DFT results

## tetragonal Sn$_2$ScKO$_6$ [No. 123]
DFT (r2SCAN) results
volume: 12.7 Å³ per atom

## cubic Bi$_4$Pt$_3$La$_3$ [No. 220]
DFT (r2SCAN) results
volume: 26.8 Å³ per atom

## alpha-calcium fluoride, +1.5% uniaxial strain along [110]
PET-OMAD-S (machine-learned potential) results
volume: 13.3 Å³ per atom
measured: unstrained CaF2 (Fm-3m): volume = 13.59 Å³/atom (298 K, diffraction)

## CuO [P63mc]
PET-OMat-S (machine-learned potential) results
volume: 11.5 Å³ per atom
measured: CuO (C2/c): volume = 9.85 Å³/atom (diffraction)

## cubic Sc$_3$BPb [No. 221]
DFT (r2SCAN) results
volume: 20.5 Å³ per atom
measured: volume = 19.75 Å³/atom (diffraction)

## ABW-type FeCsSiO$_4$
PBE+U results
volume: 18.2 Å³ per atom

## orthorhombic ordered TaSi$_{0.75}$Ge$_{0.25}$ [No. 47]
DFT-PBE results
volume: 16.1 Å³ per atom

## indium nitride
revPBE results
volume: 16.4 Å³ per atom
measured: volume = 15.39 Å³/atom (diffraction)

## rhombohedral thallium arsenic selenide [No. 160], +2% biaxial strain in the (10-10) plane
DFT-PBE results
volume: 31.9 Å³ per atom
measured: unstrained Tl3AsSe3 (R3m): volume = 28.50 Å³/atom (diffraction)

## tetragonal AgHf$_2$ [No. 139]
DFT (r2SCAN) results
volume: 20.3 Å³ per atom

## trigonal Ga$_3$PAs$_2$ [No. 156]
DFT-PBEsol results
volume: 21.8 Å³ per atom

## fcc cobalt
RPBE results
volume: 11.2 Å³ per atom
measured: volume = 11.13 Å³/atom (diffraction)

## cubic zirconium disulfide [No. 225]
DFT-PBE results
volume: 20.5 Å³ per atom

## hexagonal magnesium sulfide [No. 186], -1.5% uniaxial strain along [1-100]
PBEsol+D3 results
volume: 22.4 Å³ per atom
measured: unstrained MgS (Fm-3m): volume = 17.61 Å³/atom (diffraction)

## monoclinic W$_3$NbGe$_2$Si$_6$ [No. 8]
PET-MAD-S 1.6 (machine-learned potential) results
volume: 14.0 Å³ per atom

## trigonal SnTaMoSe$_6$ [No. 156], at 4 GPa
PBE+D3(BJ) results
volume: 20.4 Å³ per atom